| crystal | space group | method | remark | E_form [eV per atom] | experiment |
|---|---|---|---|---|---|
| ScTaMo4 | F-43m | PBE | - | -0.03 | - |
| Mg6SbPAs2 | Fmm2 | PBEsol | - | -0.50 | - |
| Zr2Au | I4/mmm | r2SCAN | - | -0.46 | - |
| Cs2Pt3Se4 | Fmmm | MACE-MPA-0 (machine-learned potential) | - | -0.74 | - |
| IrPtSi2 | P21/m | PW91 | doubtful: it includes the strain energy of another functional's geometry | -0.72 | - |
| Ge5Si | I-4m2 | PBE | - | 0.02 | - |
| SnSi2CGe2 | Imm2 | PBEsol | - | 0.36 | - |
| AgCu2Sn | P-6m2 | PET-OMAD-S (machine-learned potential) | - | 0.18 | - |
| RhGe | Pnma | PBE | doubtful: it includes the strain energy of another functional's geometry | -0.52 | formation enthalpy -113.8 kJ/mol (direct synthesis calorimetry) |
| CsRb3Li2In2Cl12 | R3m | vdW-DF | - | -1.99 | - |
| GeSi4C | P3m1 | PET-MAD-S 1.6 (machine-learned potential) | - | 0.30 | - |
| MgHf2N3I | P4/mmm | PBEsol | doubtful: it includes the strain energy of another functional's geometry | -1.42 | - |
| CoI2 | P-3m1 | LDA | doubtful: it includes the strain energy of another functional's geometry | -0.35 | formation enthalpy -88.7 kJ/mol (298 K) |
| ZrSi2 | Cmcm | r2SCAN | doubtful: it includes the strain energy of another functional's geometry | -0.66 | formation enthalpy -151.1 kJ/mol (orthorhombic) |
| trirutile Li2TiF6 | - | r2SCAN | - | -3.51 | - |
| VPd3Ni2Si2Ge | Pm | SCAN | doubtful: it includes the strain energy of another functional's geometry | -0.48 | - |